First-principles data

Compound; Space group; Case; Functional; E_vac − E_F [eV]; experimental value
orthorhombic Fe5Ni (151) surface; Cmmm; -; r2SCAN+rVV10; 4.47; -
orthorhombic BaIrIn2 (001) surface; Cmcm; -; r2SCAN; 3.62; -
hcp scandium (10-11) surface; -; -; r2SCAN+rVV10; 3.51; Sc (P63/mmc): work function = 3.5 eV
tetragonal Sc4Ir3Zn (211) surface; I4/mmm; -; r2SCAN; 3.48; -
hexagonal Hf5Ga3 (10-11) surface; P63/mcm; -; r2SCAN; 3.65; -
monoclinic Hf2TiN2 (20-1) surface; C2/m; -; r2SCAN; 3.07; -
tetragonal Ti6Co7Ga16 (110) surface; I4/mmm; -; r2SCAN; 4.55; -
monoclinic Ir4Al13 (11-2) surface; C2/m; -; r2SCAN; 4.44; -
B1 lanthanum monotelluride (100) surface; -; -; r2SCAN; 2.80; -
cubic Hf2TcRu (110) surface; Fm-3m; -; r2SCAN; 4.36; -
cubic Y2Ir6B (311) surface; Fm-3m; -; r2SCAN; 4.22; -
HfNb4C4; I4/m; (310) surface; r2SCAN; 3.70; -
orthorhombic Lu2Ni2Al (011) surface; Immm; spin polarisation off; r2SCAN+rVV10; 3.29; -
monoclinic ordered TiGe0.25Si0.75 (012) surface; P21/m; -; r2SCAN; 4.06; -
Fe5Co4Ge; C2/m; (510) surface; r2SCAN; 4.81; -
tetragonal Ta5Ge2As (101) surface; I4/mcm; -; r2SCAN; 4.32; -
beta-brass (CuZn); Pm-3m; (211) surface; r2SCAN; 4.45; -
tetragonal Sc3SnO (100) surface; P4/mbm; -; r2SCAN; 2.68; -
cubic ScRh3B (211) surface; Pm-3m; -; r2SCAN; 4.30; -
orthorhombic Co2NiGe2 (201) surface; Pmma; spin polarisation off; PBEsol; 4.56; -
tetragonal CaCu2Ge2 (103) surface; I4/mmm; -; r2SCAN; 3.97; -
orthorhombic ZrCoCu (130) surface; Cmcm; spin polarisation off; r2SCAN; 4.00; -
orthorhombic Sr2F5 (110) surface; Ibam; -; r2SCAN; 7.03; -
tetragonal YIr2In7 (116) surface; I4/mmm; -; r2SCAN+rVV10; 4.27; -